Simulation summary

Crystal, Symmetry, Theory, Remark, Result, experiment
monoclinic Tl2BiP2S7, "C2/c, no. 15", revPBE+D3, D3 may have made this false; it relaxed far from the starting structure, theoretical E_g^dir 1.85 eV, -
BeI2, I41/acd, r2SCANh, -, theoretical band gap 5.23 eV, -
ICl, P21/c, DFT-PBE, it relaxed far from the starting structure, cell parameter a 12.352 Å; unit-cell parameter b 5.794 Å; unit-cell parameter c 11.906 Å; beta 110.35 degrees, -
modified-fluorite ruthenium(IV) oxide, -, optB88-vdW, -, magnetic moment per atom 0.00 Bohr magnetons per atom, -
TbVO4, I41/amd, HSE06+D3, -, mean atomic volume 13.1 Å³/atom, volume 13.44 Å³/atom (diffraction)
"tetragonal lead(II,IV) oxide", -, DFT-HSE06, -, ΔH_f -0.96 eV per atom, "formation enthalpy -723 kJ/mol, or -1.07 eV/atom (298 K)"
orthorhombic TiPd martensite, -, DFT-HSE06, -, mean atomic volume 15.5 Å³/atom, TiPd (Pm-3m): volume 16.08 Å³/atom (diffraction)
tetragonal strontium peroxide, "I4/mmm, no. 139", rVV10, -, cell parameter a 3.570 Å; unit-cell parameter c 6.727 Å, "a = 5.03 Å (CaC2 type, larger face-centred tetragonal cell)"